{"compound": "Ag6Au3In", "space_group": "P21/m", "method": "r2SCAN", "shear modulus [GPa]": 24, "Young's modulus of elasticity [GPa]": 66}
{"compound": "BaP₂", "space_group": "#14", "method": "r2SCAN+rVV10", "atomic volume [A^3/atom]": 26.6}
{"compound": "GaYO₃(01-15)", "space_group": "#148", "method": "r2SCAN", "surface formation energy [J/m2]": 1.14}
{"compound": "Bi4O7", "space_group": "P-1", "method": "r2SCAN+rVV10", "phonon thermal conductivity κ_ph in the direction where it is highest, from the Boltzmann equation with r2SCAN at room temperature [W/m·K]": 1.65}
{"compound": "TiSrN₂", "space_group": "#129", "method": "HSE06+D3", "calculated VBM–CBM gap [eV]": 1.94, "experiment": "band gap = 1.63 eV (polycrystal, optical absorption edge)"}
{"compound": "AlAgSeS", "space_group": "#9", "system": "temperature: 300, mass of: Ag, mass: 65.0", "method": "Boltzmann equation in r2SCAN+rVV10, with Ag's mass set to 65", "κ_l,avg (300 K, BTE, r2SCAN, mass of one element modified) [W/m·K]": 0.90, "lattice thermal conductivity along the most conductive direction at room temperature (BTE, r2SCAN, atomic mass of one element changed) [W/m·K]": 1.02, "lowest directional κ_L at room temperature (r2SCAN, phonon BTE, mass of one element altered) [W/m·K]": 0.84, "ratio of maximum to minimum directional lattice thermal conductivity at room temperature from the Boltzmann transport equation with r2SCAN and an altered atomic mass for one element": 1.21, "mean phonon thermal conductivity of the isotopically pure crystal at room temperature from the Boltzmann transport equation in r2SCAN, with the mass of one element altered [W/m·K]": 0.90, "mean relative phonon linewidth at room temperature (BTE, r2SCAN, one element's mass changed) [%]": 4.60}
{"compound": "Bi₂RhZr₆", "space_group": "#189", "method": "r2SCAN", "density [g/cm³]": 8.73, "energy above the lowest-energy combination of other phases [meV per atom]": -48, "E_coh per atom [eV atom⁻¹]": 5.43, "D(E_F) [per eV per atom]": 0.61}
{"compound": "BaMg2F6", "space_group": "P4/mmm", "method": "r2SCAN", "density [g/cm³]": 3.84, "energy above the lowest-energy combination of other phases [meV per atom]": 44, "E_coh per atom [eV atom⁻¹]": 5.11}
{"compound": "AlNb₃C₂(10-10)", "space_group": "#194", "method": "r2SCAN+rVV10", "WF [eV]": 4.01}
{"compound": "NbScGe", "space_group": "#139", "method": "r2SCAN", "density [g/cm³]": 6.18, "energy above the lowest-energy combination of other phases [meV per atom]": 20, "E_coh per atom [eV atom⁻¹]": 5.47, "D(E_F) [per eV per atom]": 0.74}
{"compound": "Rb3SeS2", "space_group": "P-62m", "method": "AMSET without the carriers' screening of phonons (r2SCAN's bands fitted to HSE06's, with spin-orbit coupling)", "relative contribution of polar optical phonons to electron scattering in the pure crystal at 600 K [%]": 95, "AMSET peak σS² along the most favourable axis divided by σS² along the least favourable axis at equal n-type doping and 600 K": 1000, "n-type PF_max at 600 K (AMSET, best axis) [μW/(cm K²)]": 18.0, "n-type electrical conductivity from AMSET at a carrier density of 10¹⁹ cm⁻³ and T = 600 K [S/cm]": 8, "electron mobility at n = 10¹⁹ cm⁻³ and 600 K (AMSET) [cm²/(V s)]": 5}
{"compound": "CdAg₂SiTe₂Se₂", "space_group": "#5", "method": "Boltzmann equation in r2SCAN", "fractional contribution of intermode tunnelling to κ_ph at room temperature from the phonon Boltzmann equation in r2SCAN [%]": 17.85, "κ_L,max/κ_L,min (r2SCAN, 300 K)": 1.22, "κ_lat along the lowest-conductivity axis (T = 300 K, r²SCAN) [W/m·K]": 0.54, "average frequency-normalised phonon broadening at room temperature at the r2SCAN level [%]": 6.8, "lattice thermal conductivity (κ_xx + κ_yy + κ_zz)/3 at room temperature (r2SCAN, BTE) [W/m·K]": 0.62}
{"compound": "Zn3Hf2O7", "space_group": "Cmc21", "method": "Boltzmann equation in r2SCAN", "fractional contribution of intermode tunnelling to κ_ph at room temperature from the phonon Boltzmann equation in r2SCAN [%]": 17.26, "κ_L,max/κ_L,min (r2SCAN, 300 K)": 1.05, "κ_lat along the lowest-conductivity axis (T = 300 K, r²SCAN) [W/m·K]": 3.24, "average frequency-normalised phonon broadening at room temperature at the r2SCAN level [%]": 3.0, "lattice thermal conductivity (κ_xx + κ_yy + κ_zz)/3 at room temperature (r2SCAN, BTE) [W/m·K]": 3.35}
{"compound": "Mn2Ge", "space_group": "Fmmm", "method": "r2SCAN", "calculated VBM–CBM gap [eV]": 0.00}
{"compound": "WTi₃N₄", "space_group": "#221", "method": "r2SCAN", "atomic volume [A^3/atom]": 9.6}
{"compound": "Sn₂MgAs₂(021)", "space_group": "#36", "method": "r2SCAN+rVV10", "surface formation energy [J/m2]": 0.53}